Simulation summary

| Crystal | Symmetry | Case | experimental value | Method | Volume [Å³ per atom] |
|---|---|---|---|---|---|
| GeScBiTe₄ | Cccm | - | - | r2SCAN | 32 |
| CaS₃ | Pmm2 | - | - | PBE | 22 |
| HfZrSe₂Te₂ | P3̄m1 | -1.5% biaxial strain in the (0001) plane | - | rev-vdW-DF2 | 27 |
| PdNi₆Cu₂Sn₃ | P3̄m1 | at 6 GPa | - | PET-OMat-S (machine-learned potential) | 13 |
| PbCaTi2O6 | P4/mmm | - | - | PBEsol | 12 |
| CuGaAsCl | R3m | - | - | LDA | 17 |
| ordered Ge₀.₅Si₀.₅O₂ | I4₁md | - | - | CHGNet 0.3.0 (machine-learned potential) | 9 |
| WMo₃S₆Se₂ | Cm | - | - | PBE+D3(BJ) | 18 |
| TiWRuPt | P4mm | - | - | PBEsol | 15 |
| W4Se7Te | Pm | +1.6% biaxial strain in the (001) plane | - | PET-OMat-S+D3(BJ) (machine-learned potential) | 21 |
| TiP | P6₃/mmc | - | - | MACE-MPA-0 (machine-learned potential) | 15 |
| CSi7 | R3 | -1.5% uniaxial strain along [11-20] | - | PBEsol | 15 |
| ordered GaP₀.₂₅As₀.₇₅ | R3m | +0.5% biaxial strain in the (0001) plane | - | GFN1-xTB (tight binding) | 24 |
| SrBiCuO₃ | Cmcm | - | - | SevenNet-l3i5 (machine-learned potential) | 16 |
| SiO2 | Cc | -3.6% uniaxial strain along [010] | unstrained SiO2 (Cc): volume = 14.65 Å³/atom (diffraction) | non-SCC DFTB (tight binding) | 14 |
| hexagonal CrSi₂ | - | - | volume = 12.02 Å³/atom (diffraction) | vdW-DF-cx | 12 |